{"compound": "CsBaInTe3", "space_group": "Cmcm", "system": "compare: mixture", "method": "DFT-PBEsol", "volume in PBEsol [Å³ per atom]": 43.43, "formation energy in PBEsol [eV per atom]": -1.032}
{"compound": "sodium trithiophosphate", "space_group": "R3m, #160", "system": "compare: structure", "experiment": "Na3POS3 (Cmc21): volume 20.36 Å³/atom (diffraction)", "method": "DFT-PBEsol", "volume in PBEsol [Å³ per atom]": 18.96, "formation energy in PBEsol [eV per atom]": -1.230}